DFT results

With HSE06 hybrid DFT, we obtain for the (001) surface of orthorhombic SnCdTlKTe₄ (I222, #23) (12.7 Å thin film) a theoretical bandgap of 1.90 eV.
Calculations on monoclinic In₃Pt₄Sc (C2/m, #12) with r2SCAN+SOC yield a theoretical bandgap of 0.00 eV.
With SCAN+rVV10, we obtain for a (110) thin film of ordered AlP₀.₅As₀.₅ (approximately 8 Å thick, with N on the outermost As sites) a theoretical bandgap of 1.42 eV.
Calculations on the (001) surface of orthorhombic Mo₂WSi₆ (Fmmm, #69) (13.6 Å thin film) with HSE06 hybrid DFT yield a theoretical bandgap of 0.00 eV.
With r2SCAN+D3(BJ), we obtain for monoclinic GaCdAgTe₃ (Cm, #8) a theoretical bandgap of 0.33 eV.
Calculations on monoclinic Au₂Pd₂W (Cm, #8) with PBEsol+DMFT yield a theoretical bandgap of 0.00 eV.
With SCAN+rVV10, we obtain for triclinic RaBr₄ (P1̄, #2) a theoretical bandgap of 2.21 eV.
Calculations on the (100) surface of tetragonal AgCsCl₂ (P4/nmm, #129) (9.9 Å thin film) with HSEsol yield a theoretical bandgap of 3.73 eV. Experimentally, AgCsCl2 (Cmcm) has an optical gap of 4.38 eV (powder, indirect, microcrystals grown with NaCl additive (Na/Ag = 0.5), Tauc plot).
Calculations on Ba2NaLiTe2F2 (P-4m2) with HSE06 hybrid DFT yield a theoretical bandgap of 3.53 eV.
Calculations on the (100) surface of tetragonal NiLaSrO₄ (I4mm, #107) (9.5 Å thin film) with HSE12 yield a theoretical bandgap of 0.00 eV.
With HSE06 hybrid DFT, we obtain for Ho2CN2O2 (P-3m1) a theoretical bandgap of 5.09 eV.
Calculations on the (100) surface of SrIr2Ge2 (I4/mmm) (8.4 Å film) with rVV10 yield a theoretical bandgap of 0.00 eV.
Calculations on tetragonal Cu₇Ag₂ (I4/mmm, #139) with r2SCAN meta-GGA yield a theoretical bandgap of 0.00 eV.
With r2SCAN meta-GGA, we obtain for tetragonal CrBaS₂ (P4/nmm, #129) a theoretical bandgap of 0.00 eV.
With HSE06 hybrid DFT, we obtain for tetragonal TaHfGe (I4/mmm, #139) a theoretical bandgap of 0.00 eV.
With DFT-LDA, we obtain for orthorhombic ZnCu₂GeS₂Se₂ (Pmn2₁, #31) a theoretical bandgap of 0.23 eV. Experimentally, ZnCu2GeS2Se2 (alloy, I-4) has a band gap of 1.69 eV (film, external quantum efficiency edge).
Calculations on tetragonal CdSiP₂ (I4̄2d, #122) with HSE06 hybrid DFT yield a theoretical bandgap of 2.01 eV. In the lab, CdSiP2 (I-42d) shows a band gap of 2.2 eV (chalcopyrite, 0 K).
With DFT (PBEsol), we obtain for rhombohedral Ru₄Os₅As₆ (R3, #146) a theoretical bandgap of 0.00 eV.
Calculations on the (0001) surface of Sc4Ir2Rh (R-3m) (21.9 Å film) with HSE06 hybrid DFT yield a theoretical bandgap of 0.00 eV.
Calculations on the (110) surface of orthorhombic CoNbTa (Fmmm, #69) (4.3 Å thin film) with HSE06 hybrid DFT yield a theoretical bandgap of 0.00 eV.
Calculations on the (110) surface of VWPd4 (P4/mmm) (7.7 Å film) with HSE06 hybrid DFT yield a theoretical bandgap of 0.00 eV.
With HSE06 hybrid DFT, we obtain for tetragonal AlPt₂Co₃ (P4/mmm, #123) a theoretical bandgap of 0.00 eV.
With HSE06 hybrid DFT, we obtain for the (10-10) surface of K2UF6 (P-62m) (11.3 Å film) a theoretical bandgap of 3.48 eV.
With HSE06 hybrid DFT, we obtain for a (110) thin film of Au₅Y₄La (approximately 10 Å thick, with Cu on the outermost Au sites) a theoretical bandgap of 0.00 eV.
Calculations on the (001) surface of orthorhombic InTiHf₃ (Cmcm, #63) (4.4 Å thin film) with GAM yield a theoretical bandgap of 0.00 eV.
With HSE06 hybrid DFT, we obtain for monoclinic Ni₃PtFe₃Co (Cm, #8) a theoretical bandgap of 0.00 eV.
With HSE06 hybrid DFT, we obtain for the (101) surface of tetragonal CrW₄V₅ (P4/mmm, #123) (11.8 Å thin film) a theoretical bandgap of 0.00 eV.
Calculations on the (100) surface of orthorhombic CoTi₃ (Imm2, #44) (8.6 Å thin film) with DFT (PBEsol) yield a theoretical bandgap of 0.00 eV. As measured, bulk CoTi3 (phase not stated) has a band gap of 0 eV (a metal, no gap).
With DFT-LDA, we obtain for monoclinic SnTi₂S₄Te₂ (Cm, #8) a theoretical bandgap of 0.00 eV.
With HSE06 hybrid DFT, we obtain for Al3Ga3As2Sb4 (C222) a theoretical bandgap of 0.00 eV.
With HSE06 hybrid DFT, we obtain for monoclinic PtPdOCl₂ (C2/c, #15) a theoretical bandgap of 2.28 eV.
Calculations on PdNb2Se5S (Cm) with HSE06+D3(BJ) yield a theoretical bandgap of 0.00 eV.